* Hf3C2Te (P63/mmc), spin-orbit: if heavy: the Boltzmann equation for a metal (on r2SCAN's electron-phonon coupling, with PBEsol's spin-orbit correction) phonon contribution to the electrical resistivity at 300 K 21.19 μΩ cm, r2SCAN electron-phonon resistivity at 300 K in the lowest-resistivity direction, including any SOC correction 18.14 μΩ cm, resistivity anisotropy ρ_max/ρ_min (r2SCAN, with any spin-orbit correction) 1.76, conduction-electron mean free path at 300 K calculated with r2SCAN plus any correction for spin-orbit interaction 15.5 nm, electron Drude lifetime τD at T = 300 K from r2SCAN, with spin–orbit correction if any 24.7 fs, r2SCAN resistivity of a square wire of width 8 nm at 300 K, including any spin-orbit correction 46.8 μΩ cm
* AlVTe2O8 (P21/c): r2SCAN+D4 volume 13 Å³/atom [lab value: volume = 13.05 Å³/atom (298 K, diffraction)]
* Mo9TcTi2 (P-3m1, No. 164), spin-orbit: if heavy: DFT (r2SCAN) r2SCAN resistivity of a square wire of width 8 nm at 300 K, including any spin-orbit correction 17.3 μΩ cm
* C2HfN2Nb2Ti (P4/mmm, No. 123): DFT (PBEsol) crystallographic density Dx 8.95 g/cc, energy relative to the most stable decomposition products 56 meV per atom, DOS at the Fermi level 0.37 per eV per atom
* LaMn (Pm-3m, No. 221): DFT (r2SCAN) largest atomic magnetic moment 4.33 Bohr magnetons, spontaneous magnetization 0.82 T, magnitude of the spin polarisation of the Fermi-level density of states 16 %, FM stabilisation energy against the most favourable competing order 21 meV per magnetic atom
* AuCu2TaTe4 (P-42m, No. 111), temperature: 600, bands: hse06, carriers: electrons, doping: 19: perturbation theory (r2SCAN) high-frequency dielectric constant used as input to AMSET 8.8
* HfBeGe (P63/mmc): DFT (r2SCAN) crystallographic density Dx 9.85 g/cc, energy relative to the most stable decomposition products 7 meV per atom, atomisation energy per atom 5.26 eV per atom, DOS at the Fermi level 0.11 per eV per atom
* HMo4N3 (P63/mmc, No. 194): DFT (PBEsol) bulk elastic modulus 359 GPa
* Ag2GeMgTe4 (I-42m, No. 121): hybrid DFT (HSE06) calculated band gap 0.8 eV
* CaCu3O4 (Pm-3n, No. 223), temperature: 300, grain: 50: Boltzmann equation in r2SCAN+U mean fractional linewidth ⟨Γ/ω⟩ at T = 300 K from the r2SCAN+U phonon Boltzmann equation 1.13 %, proportion of κ_lat due to intermode phonon tunnelling at 300 K (Boltzmann transport, r²SCAN+U) 4.14 %
* AlFe3SbTa2 (R3m, No. 160), temperature: 300: DFT (r2SCAN) phonon thermal conductivity κph in the direction where it is highest, from the Boltzmann equation with r2SCAN at 300 K 14.76 W/mK, isotope-pure κph at T = 300 K, averaged over directions (BTE, r2SCAN) 14.20 W/mK, 4ph scattering rate Γ_4ph normalised by the total rate for heat-carrying modes at 300 K (BTE with r2SCAN force constants) 2.0 %, κ-weighted median phonon MFP (r2SCAN, BTE, 300 K) 91.5 nm, aa component of the lattice thermal conductivity tensor at 300 K (BTE with r2SCAN force constants) 14.76 W/mK, κ_lat,b (300 K, BTE, r2SCAN) 14.76 W/mK
* O20Sb12Si (I23, No. 197): r2SCANh volume 15 Å³/atom
* MgNiZn (Cmcm, No. 63): DFT (r2SCAN) net magnetization 0.0 μ_B/atom
* B2 CaHg: r2SCAN+rVV10 median-to-maximum ratio of the plasma frequencies along the three principal axes 1, total solar absorptance of a smooth, flat surface 25 %, visible light transmittance of a film 10 nm thick 52 %
* AsNa4Sc (I4/mmm, No. 139): DFT (r2SCAN) net magnetization 0.0 μ_B/atom
* Cu2O11Pa4 (C2/c, No. 15): r2SCAN+U crystallographic density Dx 7.51 g/cc